{"formula": "InGa₂BP₄", "sg": "P3m1, No. 156", "xc": "PBE", "formation enthalpy [eV atom⁻¹]": -0.1}
{"formula": "zinc chromium oxide (ZnCr₂O₄)", "sg": "I4₁/amd, No. 141", "xc": "HSE06", "calculated lowest direct bandgap [eV]": 4.341, "largest on-site spin moment [μ_B]": 2.849}
{"formula": "rock-salt TiN", "case": "under biaxial strain of +1% in the (110) plane", "xc": "PBEsol", "atomic volume [A^3/atom]": 9, "observed": "unstrained TiN (Fm-3m): volume = 9.49 Å³/atom (diffraction)"}
{"formula": "ordered Sc₀.₅In₀.₂₅Al₀.₂₅N", "sg": "P2/m, No. 10", "case": "under biaxial strain of -1% in the (001) plane", "xc": "MACE-MPA-0+D3(BJ) (machine-learned potential)", "strain energy per atom [meV/atom]": 3.516, "mean in-plane stress (negative in compression) [GPa]": -5.340}
{"formula": "Ta-Ru compound TaRu₃", "sg": "Pm3̄m, No. 221", "xc": "LDA (VWN)", "calculated E_g [eV]": 0.0}
{"formula": "indium lithium oxide (InLiO)", "sg": "P4/mmm, No. 123", "xc": "AM05", "density of electronic states g(E) within roughly 0.2 eV on either side of the Fermi level [states/eV per atom]": 0.149}
{"formula": "Cu-Co compound CuCo₂", "sg": "P3̄m1, No. 164", "xc": "EAM (force field)", "remark": "without LO-TO splitting", "highest-frequency Γ mode without LO–TO splitting [cm-1]": 267}
{"formula": "RbRu2O6", "sg": "Fd-3m", "xc": "RPBE", "remark": "doubtful: it includes the strain energy of another functional's geometry", "formation enthalpy [eV atom⁻¹]": -1.1}
{"formula": "NaOH", "sg": "R3m", "xc": "AM05", "atomic volume [A^3/atom]": 10, "observed": "NaOH (P21/m): volume = 10.98 Å³/atom (diffraction)"}
{"formula": "magnesium lead sulfide (MgPbS₂)", "sg": "Pmmn, No. 59", "xc": "GLLB-SC", "harmonic average of the effective mass of holes over crystal directions [mₑ]": 0.443}
{"formula": "rhenium boride (Re₃B)", "sg": "Cmcm, No. 63", "case": "ε_[010] = +3%, uniaxial", "xc": "PBE", "density of electronic states g(E) within roughly 0.2 eV on either side of the Fermi level [states/eV per atom]": 0.550, "strain energy per atom [meV/atom]": 13.05, "σ (uniaxial, tension positive) [GPa]": 11.15}
{"formula": "tantalum telluride (Ta₃Te₂)", "sg": "Aem2, No. 39", "xc": "PBE", "atomic volume [A^3/atom]": 27}
{"formula": "TiBrCl", "sg": "Imma, No. 74", "xc": "LAK", "remark": "doubtful: it includes the strain energy of another functional's geometry", "ΔE relative to the P4/nmm configuration [meV/atom]": -5.138}
{"formula": "K-Mn-Bi compound KMnBi", "sg": "P4/nmm, No. 129", "xc": "PBE", "magnetic moment [Bohr magnetons per atom]": 0.0}
{"formula": "CdHfMoO6", "sg": "P312", "xc": "PET-MAD-S 1.6 (machine-learned potential)", "bulk elastic modulus [GPa]": 126}
{"formula": "CdB2HfO6", "sg": "R-3", "case": "at 6 GPa", "xc": "SevenNet-0 (machine-learned potential)", "atomic volume [A^3/atom]": 11}